compound & space group & case & experimental value & theory & remark & calculated smallest direct gap [eV] \\
\hline
rhombohedral LiAsNF & R3m, No. 160 & - & - & DFT (PBEsol) & - & 2.361 \\
rhombohedral GaS & R$\bar{3}$m, No. 166 & (0001)-plane biaxial strain: -2.4% & GaS (3-layer polytype, R-3m): band gap 2.55 eV (film, room-temperature photoluminescence) & r²SCANh & - & 3.079 \\
trigonal InAlN$_2$ & P3m1, No. 156 & +3% axial strain along [0001] at fixed cross-section & Al0.5In0.5N (alloy, wurtzite, P63mc): optical gap 2.56 eV (film, sputtered on sapphire, degenerate n-type 10^20-10^21 cm-3, Burstein-Moss shifted) & GW (G0W0 from PBE) & - & 1.044 \\
NaICl2 & R-3m & - & - & GW (G0W0 from LDA) & - & 4.045 \\
KNbO3 & Amm2 & +2% biaxial strain in the (100) plane & - & DFT (PBEsol) & - & 3.142 \\
trigonal BaMg$_2$Bi$_2$ & P$\bar{3}$m1, No. 164 & (0001)-plane biaxial strain: -3% & - & PBE0 & - & 1.629 \\
orthorhombic TiSnO$_4$ & Pnc2, No. 30 & - & - & DFT-LDA & - & 2.845 \\
rutile-type MgF$_2$ & - & uniaxial strain ∥ [110]: -0.8% & unstrained MgF2 (P42/mnm): band gap 12.0 eV & HSE06 hybrid DFT & - & 9.184 \\
Sc4AlN5 & Immm & +4.5% biaxial strain in the (001) plane & - & WC & doubtful: the gap is so narrow that the bands may be crossed or inverted & 0.874 \\
rhombohedral Zn$_2$AsI & R3m, No. 160 & - & - & PBE+D3(BJ) & - & 0.356 \\
half-Heusler TiCoAs & - & +4.5% shear deformation between [001] and [110] & - & GW (G0W0 from PBE) & - & 2.349 \\
monoclinic Cu$_6$SnMoS$_8$ & Pm, No. 6 & (001)-plane biaxial strain: -0.5% & - & DFT (PBEsol) & doubtful: the gap is so narrow that the bands may be crossed or inverted & 0.520 \\